First-principles data

Compound	Space group	Case	Theory	Remark	Result	measured
AgTa$_{4}$	#139	on the lattice of W4Ag	PBEsol	-	electronic density of states near the Fermi level (within about 0.2 eV) 0.976 states/eV per atom	-
BaCrSb2	I4/mmm	at 6 GPa	PBEsol	-	cell parameter a 4.180 Å; c 23.68 Å; ρ 6.949 g/cc; mean NN distance 2.897 Å; shortest bond length from Ba to its first coordination sphere 3.349 Å; first-shell Ba bond distance (max.) 4.180 Å	-
As$_{2}$BaGa$_{2}$	#14	-	PBE	-	calculated smallest valence-to-conduction band gap at the same k-point 1.289 eV	-
CdSe$_{4}$TiZn	#82	+3% biaxial strain in the (001) plane	GLLB-SC	-	conduction-band effective mass 0.79 mₑ	-
TiTaAl6	Cmmm	-3% biaxial strain in the (010) plane	EAM (force field)	-	strain energy 7.664 meV atom⁻¹; average in-plane stress (tensile positive) -2.606 GPa	-
Ga3P2As	Cc	-3% biaxial strain in the (001) plane	GLLB-SC	-	calculated smallest valence-to-conduction band gap at the same k-point 2.410 eV	-
RbKLa2Te4	C2/m	+1% uniaxial strain along [001]	MACE-MPA-0 (machine-learned potential)	-	strain energy 0.562 meV atom⁻¹; stress along the uniaxial loading direction (positive for tension) 0.443 GPa	-
Pt2AgZn	Pmmm	-	PBEsol	-	incompressibility 195 GPa	-
chalcopyrite magnesium silicon arsenide	#122	-	LDA	-	m$_{h}$* (harmonic average over directions) 0.224 mₑ	-
MoS$_{4}$Ti	#187	-4.5% biaxial strain in the (0001) plane	PBE+D3(BJ)	-	cell parameter a 3.074 Å; c 12.04 Å; ρ 4.584 g/cc; mean NN distance 2.376 Å; shortest bond length from Mo to its first coordination sphere 2.383 Å; first-shell Mo bond distance (max.) 2.383 Å	-
GaAlInB5N8	Pm	-	PBEsol	-	shortest bond length from N to its first coordination sphere 1.453 Å; first-shell N bond distance (max.) 1.905 Å	-
Ge$_{2}$Ni$_{2}$Th	#139	+1.5% biaxial strain in the (001) plane, other dimensions held	SevenNet-l3i5 (machine-learned potential)	-	strain energy 7.093 meV atom⁻¹; average in-plane stress (tensile positive) 4.292 GPa	-
GeO$_{6}$Si$_{2}$	#5	-	PBEsol	-	calculated smallest valence-to-conduction band gap at the same k-point 4.486 eV	-
FeLaO$_{6}$Sb$_{2}$	#146	at 2.5 GPa	PBEsol	-	maximum atom-resolved spin moment 3.896 Bohr magnetons	-
titanium monoaluminide	#129	-	LDA	-	electronic density of states near the Fermi level (within about 0.2 eV) 0.951 states/eV per atom	-
Hg1 Sn1 Te3 Zn1	P3m1, trigonal	-	PBE	-	calculated smallest valence-to-conduction band gap at the same k-point 0.416 eV	-
GeSi$_{4}$	#166	-1.5% uniaxial strain along [1-100]	PET-MAD-S 1.6 (machine-learned potential)	-	volume 20 Å³/atom	-
Ga3V3N8	Pm	-	PBEsol	-	volume 12 Å³/atom	-
Cd$_{8}$Se$_{3}$Te$_{5}$	#6	-2.4% uniaxial strain along [010]	LDA	-	volume 31 Å³/atom	-
F$_{2}$MoP$_{2}$Pt	#156	at 1.5 GPa	PBE	doubtful	electronic density of states near the Fermi level (within about 0.2 eV) 0.395 states/eV per atom	-
Mg$_{3}$O$_{4}$Zn	#123	-	LDA	-	volume 9 Å³/atom	-
Ga$_{2}$O$_{6}$SrZr	#155	-	PBE	doubtful: it includes the strain energy of another functional's geometry	E$_{form}$ -2.3 eV/atom	-
C$_{2}$TaTi	#123	-	PET-OMAD-S (machine-learned potential)	-	Voigt–Reuss–Hill shear modulus 171.1 GPa; E$_{VRH}$ 423.9 GPa; C$_{11}$ 489.2 GPa; C$_{12}$ 217.1 GPa; C$_{13}$ 100.0 GPa; C$_{33}$ 623.8 GPa	-
PbSbS2Br	C2/m	+1% uniaxial strain along [100]	r²SCAN+rVV10	-	volume 28 Å³/atom	-
zinc-blende iron mononitride	#216	at 6 GPa	LDA	doubtful	volume 9 Å³/atom	FeN (F-43m) at ambient pressure: volume = 9.99 Å³/atom (diffraction)
Li$_{2}$O$_{6}$TiW	#146	-	PET-OMAD-S (machine-learned potential)	-	C$_{44}$ 58.29 GPa; ν$_{H}$ 0.255; aggregate compressional wave velocity V$_{P}$ 6.050 km/s; speed of sound (shear waves, polycrystal) 3.472 km/s; Θ$_{D}$ (elastic) 533.8 K	-
CSi$_{7}$	#8	-	GFN1-xTB (tight binding)	-	electronic density of states near the Fermi level (within about 0.2 eV) 0.112 states/eV per atom	-
fcc copper	-	-	PBEsol	-	volume 11 Å³/atom	volume = 11.79 Å³/atom (293 K, diffraction)
BiGaSe$_{2}$Te	#156	-	r²SCAN+D3(BJ)	doubtful	c 29.02 Å	-
AsHSe$_{3}$	#148	-	PBE+D3(BJ)	-	ρ 5.848 g/cc; mean NN distance 2.158 Å; cell parameter a 6.393 Å; c 15.06 Å; average distance from the Se site to its first coordination shell 2.029 Å	-
CSiTaV	#160	-	PET-OMAD-S (machine-learned potential)	-	C$_{11}$ 270.5 GPa; C$_{12}$ 137.3 GPa; C$_{13}$ 157.6 GPa; C$_{33}$ 340.4 GPa; C$_{44}$ -16.62 GPa	-
Pt$_{2}$S$_{6}$Sn	#162	-1% biaxial strain in the (0001) plane	rev-vdW-DF2	-	m$_{h}$* (harmonic average over directions) 0.735 mₑ; strain energy 2.383 meV atom⁻¹; average in-plane stress (tensile positive) -1.834 GPa	-